Calculated properties

r²SCAN+U run on olivine lithium nickel phosphate finished: D_calc = 3.88 g/cc, formation energy with respect to competing phases = -14 meV per atom
DFT (r2SCAN) run on AuGe3La2 [P-6m2] finished: cell volume per atom = 24 Å^3/atom
optB86b-vdW run on Ge2Te3 [P-31m] finished: cell volume per atom = 29 Å^3/atom
r²SCAN+rVV10 run on BrF4LiMoO [P1], (1-11) slab finished: surface energy per unit area = 0.2 J m⁻²
hybrid DFT (HSE06) run on B3CuS3Se [Immm] finished: calculated smallest direct band-gap energy E_g,dir = 1.87 eV
DFT (r2SCAN) run on In6S7 [Pmmn] finished: cell volume per atom = 32 Å^3/atom; vs experiment: In6S7 (P21/m): volume 22.86 Å³/atom (diffraction)
r²SCAN, from the optical spectrum run on Al4Sr [I4/mmm] finished: Drude plasma frequency = 4.39 eV
DFT (r2SCAN) run on B2CTi2 [R-3m] finished: D_calc = 4.68 g/cc, formation energy with respect to competing phases = 11 meV per atom, cohesive energy per atom = 6.92 eV/atom, electronic density of states at the Fermi level N(E_F) = 0.13 per eV per atom
DFT (r2SCAN) run on GeInO6Ta [P312] finished: calculated smallest direct band-gap energy E_g,dir = 3.41 eV
Boltzmann equation in PET-MAD, on a structure that the potential relaxed and DFT didn't run on Cu3NaO6Sn2 [C2/m], temperature: 300 finished: average κ_L at 300 K (MLIP, BTE) = 12.81 W/m·K, lattice thermal conductivity along the most conductive direction at 300 K from the Boltzmann transport equation with a machine-learned potential = 22.12 W/m·K, smallest eigenvalue of κ_lat (ML potential, phonon BTE, T = 300 K) = 6.97 W/m·K, ratio of κ_L along the most conductive direction to that along the least conductive at 300 K (Boltzmann transport, ML interatomic potential) = 3.17, Tr(κ_L)/3 of the isotope-pure crystal at 300 K from the phonon Boltzmann equation with an ML interatomic potential = 13.06 W/m·K, average phonon broadening relative to mode frequency at 300 K from the BTE with a machine-learning force field = 1.54 %
DFT (r2SCAN) run on BPt2 [P63/mmc], (10-11) slab finished: work function φ = 5.3 eV
DFT (r2SCAN) run on strontium aluminate [C2], (10-1) slab finished: surface energy per unit area = 1.6 J m⁻²
r²SCAN+rVV10 run on SbSc2Te [P4/mmm] finished: cell volume per atom = 25 Å^3/atom
DFT (r2SCAN) run on Ge4O18Si5 [C2] finished: total (electronic + ionic) dielectric constant = 5
DFT-PBEsol run on CsTa6S8 [P-6] finished: calculated energy gap = 0.0 eV
r²SCANh run on As16GeSi8Te4Zn10 [I-4] finished: calculated energy gap = 1.8 eV